Formula & Symmetry & System & Theory & Remark & Net moment [μB per atom] & measured \\
\hline
MnNi7 & R-3m & - & GGA-PBEsol & - & 0.4 & - \\
orthorhombic Fe$_3$MnNiPd$_3$ & Pmm2 & P = 2 GPa & GGA-PBEsol & - & 1.7 & - \\
perovskite FeO$_3$Sr & - & 120-degree spiral spin configuration & GGA-PBEsol & - & 0.0 & FeO3Sr (Pm-3m): saturation moment per atom = 0.7 μB (in a saturating field, 4 K, pulsed-field magnetization along [111]) \\
rhombohedral BiCa$_2$O$_6$Os & R$\bar{3}$ & under biaxial strain of -3% in the (0001) plane, other dimensions fixed & optB88-vdW & - & 0.3 & - \\
TiAg & Pm-3m & - & r²SCAN & - & 0.6 & - \\
monoclinic Na$_2$NiO$_4$Sn & P2/m & 120-degree spiral spin configuration & GGA-PBEsol & - & 0.0 & - \\
tetragonal CCo$_2$MgRu & P4/mmm & (001) plane strained biaxially by +1.5% & LDA & - & 0.1 & - \\
Fr2NiF5 & P4/mmm & on the lattice of Fr2PdF5 & r²SCAN & - & 0.1 & - \\
C12H10CuN12 & P-1 & +1.5% biaxial strain in the (001) plane, other dimensions held & HSE06+D3(BJ) & - & 0.0 & - \\
FeGa & Pm-3m & - & r2SCAN+SOC & - & 1.1 & - \\
tetragonal AsGeNiZr & P4/nmm & P = 2 GPa & GGA-PBEsol & - & 0.0 & - \\
tetragonal FeMgPd$_6$ & P4/mmm & - & LDA & - & 0.5 & - \\
Co2Pd2Ni3 & Cm & - & LDA & - & 0.9 & - \\
orthorhombic Co$_4$Fe$_4$MnPt$_3$ & Pmmm & - & GGA-PBEsol & doubtful: it relaxed to a cell whose proportions differ from the given one's by over 8% & 1.8 & - \\
cubic CoMo$_7$ & Im$\bar{3}$m & - & r²SCAN & - & 0.3 & - \\
monoclinic Co$_3$Ni$_4$Pd & C2/m & P = 5 GPa & GGA-PBEsol & - & 1.0 & - \\
Lu2IrCrO8 & Cmmm & - & r²SCAN & - & 0.3 & - \\
orthorhombic Fe$_5$SiSn$_2$ & Cmmm & - & GGA-PBEsol & not the ground state & 0.2 & - \\
Ti5FeSn2O & Cm, #8 & - & SOGGA & - & 0.3 & - \\
NpP & Fm-3m & - & LDA (VWN) & - & 1.8 & - \\
tetragonal Co$_3$Pu$_4$Y & I4/mcm & - & GGA-PBEsol & doubtful & 2.5 & - \\
trigonal Co$_2$NiO$_3$ & P$\bar{3}$m1 & - & r²SCAN & not the ground state; doubtful & 0.7 & - \\
monoclinic LiP$_2$S$_6$V & P2/c & - & BEEF-vdW & not the ground state & 0.2 & - \\
tetragonal AgAl$_3$CoPt & I4/mmm & lattice fixed to that of CoNiAgAl$_3$ & LDA & - & 0.1 & - \\